DFT results

ScCoIr₂B₂ (Cmmm); DFT-r2SCAN; colour CIELAB (L*) 77; colour CIELAB (a*) -1; colour CIELAB (b*) 3; colour CIELAB (C*) 3
Mg₂Ni₂RhZn₅ (P4/mbm); DFT-r2SCAN; mean Bader charge (Mg) 1.58 e; mean Bader charge (Ni) -0.89 e; mean Bader charge (Rh) -0.78 e; mean Bader charge (Zn) -0.12 e
SrMnF₄ (Cmc2₁); r²SCAN+U shifted to the HSE06 gap; refractive index at 589 nm (along a) 1.50; refractive index at 589 nm (along b) 1.48; refractive index at 589 nm (along c) 1.49
La5Sb4S (Immm); r²SCAN+rVV10; formation energy -1.68 eV per atom
LiHfF₅ (C2/c); DFT-r2SCAN; energy above hull 61 meV/atom; cohesive energy 5.54 eV/atom; density 4.49 g/cm³; formation energy with spin-orbit coupling -3.778 eV/atom
CaBi₂O(BO₃)₂ (Pnma); r²SCAN+rVV10; volume 12.5 Å³ per atom
Sc₆GeAs₂Se₃ (C2/m); DFT-r2SCAN (remark: metallic, and in good metals electrons carry most of the heat); bulk over shear modulus 1.48; longitudinal sound speed 5.78 km/s; transverse sound speed 3.45 km/s; mean sound speed 3.82 km/s; Debye temperature 414 K; minimum lattice thermal conductivity 0.94 W/(m K)
Ce₂HSe₂F (P6̄m2); DFT-r2SCAN; field gradient Vzz (H) -0.34 ×10²¹ V/m²; field gradient's asymmetry (H) 0.03; quadrupole coupling size (H) 0.024 MHz; highest NQR line (H) 0.018 MHz; field gradient Vzz (Se) 3.32 ×10²¹ V/m²; field gradient's asymmetry (Se) 0.08
CaCu₄Zn₈ (I4/mmm); DFT-r2SCAN; volume 14.4 Å³ per atom
Tl₂TcClF₅ (I4mm); DFT-r2SCAN; formation energy -2.11 eV per atom
monoclinic Y₂WO₆; DFT-r2SCAN; elastic constant (C46) -3.4 GPa
CuInO3 (R3m); DFT-r2SCAN; plasma frequency 1.61 eV; rms Fermi velocity 1.79 ×10⁵ m/s; resistivity times mean free path 35.0 ×10⁻¹⁶ Ω m²; lowest plasma frequency 1.58 eV; highest plasma frequency 1.66 eV; resistivity times mean free path along best axis 31.1 ×10⁻¹⁶ Ω m²
Y₅Si₂Bi₂ (Cmce); r²SCAN+rVV10; electrons per atom (filled shells, Y 4d) 2.0; band centre from the Fermi level (filled shells, Y 4d) -2.39 eV; electrons per atom (filled shells, Si 3p) 3.1; band centre from the Fermi level (filled shells, Si 3p) -2.43 eV; electrons per atom (filled shells, Bi 6s) 1.6; band centre from the Fermi level (filled shells, Bi 6s) -11.31 eV
Pt₂PTe₂ (P6₃/mmc); r²SCAN+rVV10; mean Bader charge (Pt) -0.31 e; mean Bader charge (P) 0.01 e; mean Bader charge (Te) 0.30 e
ordered Y₃CTe₀.₅S₁.₅ (C2/m); DFT-r2SCAN; volume 21.2 Å³ per atom
ThRu₂B₂ (Fddd); DFT-r2SCAN; states at the Fermi level 0.28 per eV per atom
C₁₈H₁₆FeNO₃Re (P1̄); r²SCAN+rVV10; mean Bader basin volume (N) 12.8 Å³; mean Bader basin volume (H) 6.5 Å³; mean Bader basin volume (Re) 11.5 Å³; mean Bader basin volume (Fe) 10.3 Å³; mean Bader basin volume (C) 11.1 Å³; mean Bader basin volume (O) 17.7 Å³
Co₂Ni₅Pd₄ (C2/m); DFT-r2SCAN; plasma frequency 5.49 eV; rms Fermi velocity 3.93 ×10⁵ m/s; resistivity times mean free path 9.03 ×10⁻¹⁶ Ω m²; lowest plasma frequency 5.19 eV; highest plasma frequency 5.71 eV; resistivity times mean free path along best axis 8.05 ×10⁻¹⁶ Ω m²
Cs₂U₂Te₅ (Cmce); r²SCAN+rVV10; volume 37.3 Å³ per atom
PdAu₂ (I4/mmm); DFT-r2SCAN; mean interband ε2 from 800 to 2500 nm 18
Ni₃B (I4̄); DFT-r2SCAN; colour CIELAB (L*) 81; colour CIELAB (a*) 2; colour CIELAB (b*) 8; colour CIELAB (C*) 8
Sr₃Ag₂Ge₃ (Cmcm); DFT-r2SCAN; states at the Fermi level per eV per atom of its element (Sr 4d) 0.37; states at the Fermi level per eV per atom of its element (Ag 4d) 0.068; states at the Fermi level per eV per atom of its element (Ge 4s) 0.011; states at the Fermi level per eV per atom of its element (Ge 4p) 0.67
AgAuZn (Imm2); DFT-r2SCAN; nearest neighbours (Au–Zn) 2.68 Å; nearest neighbours (Ag–Zn) 2.74 Å
PbCrO₄ (P2₁/c); DFT-r2SCAN; volume 14.7 Å³ per atom; vs observed: volume 14.62 Å³/atom (diffraction)